Q: What does HSE give for tetragonal Cd<sub>4</sub>AsSe<sub>2</sub>I(100) surface (I-42m, #121) (film 6.2 angstroms in thickness)?
A: The surface formation energy is 0.33 J m-2.

Q: What does OFR2 give for monoclinic Ni<sub>7</sub>In<sub>3</sub>(100) surface (C2/m, #12) (film 6.5 angstroms in thickness)?
A: The workfunction is 4.20 eV.

Q: What does B1WC give for rhombohedral CsClF<sub>6</sub> (R-3, #148)?
A: The theoretical energy gap is 4.79 eV.

Q: What does r2SCAN+rVV10 give for the neutral Pd vacancy (V<sub>Pd</sub>) (next to 4 Pd and 8 Zn) in tetragonal TiPd<sub>3</sub>Zn<sub>2</sub> (P4/mmm, #123) (relative to the pure elements, supercell of 24 atoms) (remark: doubtful: it includes the strain energy of another functional's geometry)?
A: The defect formation energy is 1.73 eV.

Task: estimate the vdW-DF-cx result for the neutral Cu vacancy (V<sub>Cu</sub>) in tetragonal Sc<sub>2</sub>Cu<sub>2</sub>Bi (P4/mbm, #127) (30-atom host supercell).
Answer: D(E) averaged from about 0.4 eV below to about 0.4 eV above E<sub>F</sub> 0.626 states/eV per atom

Task: estimate the HSE result for monoclinic Mg<sub>4</sub>CdZnS<sub>6</sub> (P2/m, #10).
Answer: theoretical width of the largest electronic gap close to E<sub>F</sub> 2.469 eV and theoretical highest occupied to lowest unoccupied eigenvalue gap 2.469 eV

Task: estimate the r²SCAN result for tetragonal Sc<sub>2</sub>ZrCo<sub>3</sub> (P4/mmm, #123).
Answer: D(E) averaged from about 0.4 eV below to about 0.4 eV above E<sub>F</sub> 0.421 states/eV per atom, spin polarisation near the Fermi level 32.60 % and largest single-site spin moment (m<sub>max</sub>) 1.262 μB

Q: What does DD-PBE0 give for Ta-site Lu (Lu<sub>Ta</sub>) (site 1 of 2) in triclinic BiTaO<sub>4</sub> (substitution level 1/4)?
A: The theoretical width of the largest electronic gap close to E<sub>F</sub> is 2.240 eV and the theoretical highest occupied to lowest unoccupied eigenvalue gap is 2.161 eV.
When undoped BiTaO4 (P-1) is measured, the band gap is 2.77 eV (powder, UV-visible diffuse reflectance).

Q: What does GGA-PBEsol give for a (100) thin film of Fe<sub>4</sub>Ni<sub>5</sub> (~11 Å slab cut parallel to the {110} planes of the cubic parent structure)?
A: The D(E) averaged from about 0.2 eV below to about 0.2 eV above E<sub>F</sub> is 1.092 states/eV per atom, the spin polarisation near the Fermi level is -66.81 % and the largest single-site spin moment (m<sub>max</sub>) is 2.935 μB.

Task: estimate the HSE result for orthorhombic ordered Sr<sub>0.5</sub>Ca<sub>1.5</sub>Ge(010) surface (Pmc2<sub>1</sub>, #26) (film 9.0 angstroms in thickness).
Answer: E<sub>vac</sub> − E<sub>CBM</sub> 2.12 eV

Q: What does r²SCAN give for a neutral Bi antisite on the Na site (Bi<sub>Na</sub>) in rhombohedral NaBiTi<sub>2</sub>O<sub>6</sub> (R3, #146) (relative to the pure elements, supercell of 40 atoms)?
A: The defect formation energy is 4.34 eV.

Q: What does r2SCAN+SOC give for the neutral C vacancy (V<sub>C</sub>) (site 3 of 7) in monoclinic Hf<sub>3</sub>Nb<sub>3</sub>TiC<sub>7</sub> (Cm, #8) (relative to the pure elements, supercell of 42 atoms) (remark: doubtful: it includes the strain energy of another functional's geometry)?
A: The defect formation energy is 0.41 eV.

Task: estimate the TM result for Sn-site In (In<sub>Sn</sub>) in tetragonal Ca<sub>4</sub>SnP (P4/mmm, #123) (substitution level 1/4).
Answer: D(E) averaged from about 0.4 eV below to about 0.4 eV above E<sub>F</sub> 0.395 states/eV per atom

Q: What does HSE give for the neutral Al vacancy (V<sub>Al</sub>) in triclinic InGa<sub>3</sub>Al<sub>2</sub>As<sub>6</sub> (P1, #1) (36-atom host supercell)?
A: The theoretical highest occupied to lowest unoccupied eigenvalue gap is 0.000 eV.

Q: What does r²SCAN give for a neutral Cd vacancy (site 1 of 4) in Cd2ZnSSe2 (Pm) (48-atom cell) (remark: doubtful: the moment doesn't fit the electron count, so bands are partly filled on this k-mesh)?
A: The total spin moment m<sub>s</sub> of the cell is 1.455 μB and the largest single-site spin moment (m<sub>max</sub>) is 0.220 μB.

Q: What does r2SCAN-L give for tetragonal Mg<sub>4</sub>IrCu (P4/mmm, #123) (remark: doubtful: it includes the strain energy of another functional's geometry)?
A: The formation energy per atom is -0.21 eV/atom.

Q: What does HSE give for rhombohedral Cu<sub>2</sub>Ni<sub>3</sub>Ge<sub>2</sub>(0001) surface (R-3m, #166) (film 12.3 angstroms in thickness) (remark: doubtful: it includes the strain energy of another functional's geometry)?
A: The surface formation energy is 1.06 J m-2.

Q: What does GGA-PBEsol give for the (010) surface of PbCd3Se2Te2 (Amm2) (10.1 Å film)?
A: The E<sub>vac</sub> − E<sub>CBM</sub> is 3.69 eV.

Q: What does r2SCAN+rVV10 give for As substituting for Se (site 2 of 5) in Cd7ZnSe5Te3 (Pm) (1 in 10) (remark: doubtful)?
A: The theoretical width of the largest electronic gap close to E<sub>F</sub> is 0.549 eV.

Q: What does r²SCAN give for tetragonal FeCo<sub>5</sub>Zn<sub>2</sub>(100) surface (I4/mmm, #139) (film 7.9 angstroms in thickness) (remark: doubtful: it includes the strain energy of another functional's geometry)?
A: The surface formation energy is 2.15 J m-2.

Q: What does HSE give for tetragonal Rh<sub>5</sub>CoAl<sub>4</sub>(110) surface (P4/mmm, #123) (film 4.2 angstroms in thickness)?
A: The D(E) averaged from about 0.2 eV below to about 0.2 eV above E<sub>F</sub> is 0.286 states/eV per atom, the spin polarisation near the Fermi level is 10.82 % and the largest single-site spin moment (m<sub>max</sub>) is 2.489 μB.

Q: What does PBEsol+DMFT give for cubic Mg<sub>3</sub>VO<sub>4</sub> (Pm-3m, #221)?
A: The highest long-lived on-site d-electron moment in the paramagnetic (PM) phase is 2.913 μB and the maximum instantaneous local moment of a d shell is 2.990 μB.

Q: What does GGA-PBEsol give for a neutral vanadium antisite on the Mo site in rhombohedral V<sub>3</sub>Mo<sub>2</sub> (R-3m, #166) (35-atom supercell, Mo-rich conditions)?
A: The defect formation energy is 0.51 eV.

Q: What does r²SCAN give for trigonal Zr<sub>3</sub>IrRhAuZn<sub>3</sub> (P3, #143)?
A: The D(E) averaged from about 0.4 eV below to about 0.4 eV above E<sub>F</sub> is 0.591 states/eV per atom.